Computed values

DyFe₄Si₂ in Pnnm, no spin by r2SCAN => volumetric mass density 8.13 g/cm3, total DOS at the Fermi energy 1.437 per eV per atom
SrV₁₀O₁₅ in Cmce by r2SCAN+U (remark: the magnetic order is undecided) => largest local moment 1.73 Bohr magnetons, net magnetization 0.00 T, energetic preference for ferromagnetism over the lowest-lying alternative ordering -58 meV per magnetic atom
SrZrGe2O7 in C2, temperature: 300 by r2SCAN => highest principal lattice thermal conductivity (LTC) at room temperature from an r2SCAN phonon BTE calculation 3.10 W/mK, isotopically pure average lattice thermal conductivity at room temperature (r2SCAN, BTE) 2.48 W/mK, four-phonon (4ph) share of scattering among the phonons responsible for heat transport at room temperature from the Peierls–Boltzmann equation in r2SCAN 21.2 %, phonon MFP at 50% of cumulative κ_L at room temperature from the Boltzmann transport equation with r2SCAN 5.1 nm, κ_lat along the a axis at room temperature from the phonon Boltzmann equation in r2SCAN 2.67 W/mK, r2SCAN lattice thermal conductivity κ_L in the b direction at room temperature from the phonon Boltzmann equation 1.82 W/mK
Cr₂Mn₃Ga in P4/mmm by r2SCAN => volumetric mass density 6.52 g/cm3, formation energy ΔE_cp relative to the most competing phases 57 meV per atom, cohesive energy per atom 3.31 eV/atom, total DOS at the Fermi energy 0.63 per eV per atom
BeGeAsP in Cc by ensemble Monte Carlo (on r2SCAN's valleys corrected by HSE06) => electron velocity roll-off from the peak field E_p to 2E_p 8 %, maximum of the electron velocity–field curve 0.975 10⁷ cm/s, field required for 90% of maximum electron velocity 28 kV/cm, electron mobility parallel to the electric field (Monte Carlo) 730 cm² V⁻¹ s⁻¹, average carrier energy for electrons under a 100 kV/cm applied field 0.247 eV, average electron velocity over the first 50 nm at 100 kV/cm 1.25 10⁷ cm/s
Au₄Tl₂Sb in P1̄ by r2SCAN => net spin moment 0.00 μB per atom
Ag₂CdSiSe₃S in Cm by r2SCAN+rVV10 => formation energy per atom -0.44 eV/atom
CaLaMgTaO₆(113̄) surface in P2₁ by r2SCAN => specific surface energy 1.44 J/m^2
Sr5Bi2O2 in P4/mmm by r2SCAN+rVV10 => volumetric mass density 5.75 g/cm3, formation energy ΔE_cp relative to the most competing phases 61 meV per atom, cohesive energy per atom 4.25 eV/atom
pyrochlore Hg₂Nb₂O₇ by r2SCAN (remark: without LO-TO splitting) => highest-frequency Γ mode without LO–TO splitting 872 cm-1
GeS2 in Fdd2, (101) surface by r2SCAN => specific surface energy 0.19 J/m^2
Ta₈CN₇ in Fm3̄m by r2SCAN => E_p,mid/E_p,max of the three principal plasma energies 1, solar absorptivity of a planar surface 12 %, T_vis (daylight, 200 nm thick film) 0.00 %, plasmonic figure of merit −ε′/ε″ at 555 nm 2.05, R(555 nm) 83 %, reflectance contrast between polarisations at 555 nm 0 points
Ti₄Rh₃ in I4/mmm by r2SCAN => shear modulus μ 37 GPa, Young's modulus 105 GPa
Ga4Se3S in P63mc by r2SCAN+rVV10 => volumetric mass density 4.78 g/cm3, formation energy ΔE_cp relative to the most competing phases 8 meV per atom, cohesive energy per atom 3.61 eV/atom
Sc₄Zn in I4/mmm by r2SCAN => volumetric mass density 3.59 g/cm3, formation energy ΔE_cp relative to the most competing phases 56 meV per atom, cohesive energy per atom 3.64 eV/atom, total DOS at the Fermi energy 0.83 per eV per atom
AuGaTe₂ in Ibam by r2SCAN => atomic volume 30.5 Å^3/atom
HfMoSi in Pnma, (001) surface by r2SCAN+rVV10 => workfunction 4.39 eV
CaC2-type BaO₂, gap: own, wavelength: 589, thickness: 500 by r2SCAN => calculated absorption onset relative to the band gap 1.56 eV, calculated Kane parameter E_p for the transition across the lowest direct bandgap 0.00 eV, refractive index at 589 nm 1.86, birefringence Δn at 589 nm 0.132; vs expt.: refractive index = 1.775 (at 589 nm, middle principal value)
YIrGe in Pnma by G0W0 from HSE06 with spin-orbit coupling => signed inversion gap at the G0W0 level (negative when bands are inverted) 0.32 eV, classification margin from one-shot GW 0.32 eV
Sr2Sc2Sn2O in I4/mmm by r2SCAN+rVV10 => net spin moment 0.00 μB per atom
MgHf₂N₃(130) surface in Immm by r2SCAN => specific surface energy 1.53 J/m^2
Al2SnTe in I-42d by HSEsol => high-frequency relative permittivity 10.98, lowest zone-center optical phonon frequency 61 cm-1, maximum phonon frequency ω_max at Γ (with NAC) 357 cm-1
La₂GeSi₂ in Cmcm by r2SCAN (remark: the magnetic order is undecided) => net spin moment 0.08 μB per atom
MgPd2In3 in Cmcm by r2SCAN => formation energy per atom -0.51 eV/atom
ZnGa₂GeN₄ in Pmn2₁ by HSE06 => calculated bandgap energy 3.24 eV; vs expt.: ZnGa2GeN4 (alloy, P63mc): band gap = 3.02 eV
GdTa₃O₉ in P2₁/m, temperature: 300 by Boltzmann equation in r2SCAN+U => mean fractional phonon linewidth ⟨Γ/ω⟩ at room temperature from r²SCAN+U 2.0 %, proportion of κ_lat due to intermode phonon tunnelling at room temperature (Boltzmann transport, r²SCAN+U) 9.59 %
HfSb(010) surface in Cmcm by r2SCAN => workfunction 4.53 eV
Cs3Nd(PO4)2 in P-3m1 by HSE06 (remark: 4f levels left out) => calculated smallest valence-to-conduction band separation at the same k-point 6.46 eV, calculated electronic band gap E_g with SOC included 6.35 eV
Cd2BeTe3 in Cmc21, temperature: 300 by r2SCAN => highest principal lattice thermal conductivity (LTC) at room temperature from an r2SCAN phonon BTE calculation 4.81 W/mK, isotopically pure average lattice thermal conductivity at room temperature (r2SCAN, BTE) 4.60 W/mK, four-phonon (4ph) share of scattering among the phonons responsible for heat transport at room temperature from the Peierls–Boltzmann equation in r2SCAN 16.6 %, phonon MFP at 50% of cumulative κ_L at room temperature from the Boltzmann transport equation with r2SCAN 185.4 nm, κ_lat along the a axis at room temperature from the phonon Boltzmann equation in r2SCAN 4.28 W/mK, r2SCAN lattice thermal conductivity κ_L in the b direction at room temperature from the phonon Boltzmann equation 4.50 W/mK
Ho₂MnSi₂ in C2/m by r2SCAN (remark: 4f moments left out) => largest local moment 3.41 Bohr magnetons, net magnetization 0.00 T, magnitude of the spin polarization at the Fermi level 0.00 %, energetic preference for ferromagnetism over the lowest-lying alternative ordering -156 meV per magnetic atom
Sr2ThO4 in Pbam by HSE06, with r2SCAN's spin-orbit correction => calculated bandgap of the photodiode absorber 4.72 eV
La₂HfO₅ in Pnma by Boltzmann equation in r2SCAN => r2SCAN coherence fraction κ_C/(κ_P + κ_C) at room temperature 7.80 %, max-to-min anisotropy ratio of the phonon thermal conductivity at room temperature from r²SCAN BTE calculations 2.32, smallest principal value of the lattice thermal conductivity tensor at room temperature from the Boltzmann transport equation with r²SCAN 3.74 W/mK, mean phonon Γ/ω (r2SCAN, 300 K) 2.4 %, average lattice thermal conductivity at room temperature from the Boltzmann transport equation with r2SCAN 5.40 W/mK